Calculated properties

1. ZnCo3C (Pm-3m): SCAN magnetization M 0.9 μB/atom
2. AlAsO4 (I-4): PBEsol volume per atom 17 Å³/atom [observed: AlAsO4 (P3121): volume 13.68 Å³/atom (diffraction)]
3. ordered Zr0.5Ti0.5S3, ultrathin sheet, in-plane ε_xx = ε_yy = +4.5%: HSE06 (remark: doubtful) electron affinity χ 4.8 eV
4. SbAs7 (Pm): PBE+D3(BJ) volume per atom 22 Å³/atom
5. Ta2Nb2CN3 (I4/mmm): r2SCAN volume per atom 11 Å³/atom
6. ordered Hf0.5Zr0.5GeSe4 (C222), under 2 GPa: PBEsol calculated bandgap energy 0.0 eV
7. ordered Ti0.5Zr0.5S2 (P3m1), under uniaxial strain of -1.5% in the [11-20] direction: PBE+D3(BJ) (remark: doubtful: the gap is so narrow that the bands may be inverted) orientationally averaged effective hole mass (harmonic average) 0.328 mₑ
8. NiHgF3 (Pm-3m), FM spin arrangement: PBE magnetization M 0.4 μB/atom
9. W4S5Se3 (Pm), Pm order with 46% unlike pairs: GFN1-xTB (tight binding) ΔE relative to the Pm ordered structure (25% unlike pairs) -2.031 meV atom⁻¹
10. ZrRu3C (Pm-3m): PBE DOS near E_F (about ±0.2 eV) 0.310 states/eV per atom, modulus of rigidity (Hill average) 160.2 GPa, E_VRH 399.0 GPa, elastic stiffness c11 514.5 GPa, elastic stiffness c12 134.7 GPa, elastic stiffness c44 142.9 GPa
11. K2AgRuF6 (Fm-3m): SCAN (remark: doubtful: it includes the strain energy of another functional's geometry) formation energy -2.2 eV per atom
12. PbSnO2 (P4mm), +2% [001] uniaxial strain, lateral dimensions fixed: PBE+D3 m_e* 0.30 mₑ
13. NbW2Mo2 (Fmm2), biaxially strained by +1.5% in the (001) plane, cell otherwise fixed: MACE-MPA-0 (machine-learned potential) E(ε) − E(0) 15.14 meV atom⁻¹, mean in-plane stress σ_∥ (positive = tensile) 9.444 GPa
14. MgZn2O3 (P-3m1), under 9 GPa: PBE change in cell volume -4.887 %
15. LaYTa2O8 (P2): HSE06@PBE calculated bandgap energy 5.9 eV
16. rutile TiO2 (P42/mnm), +1.2% biaxial strain in the (100) plane: Buckingham (force field) volume per atom 10 Å³/atom [observed: unstrained TiO2 (P42/mnm): volume 10.39 Å³/atom (diffraction)]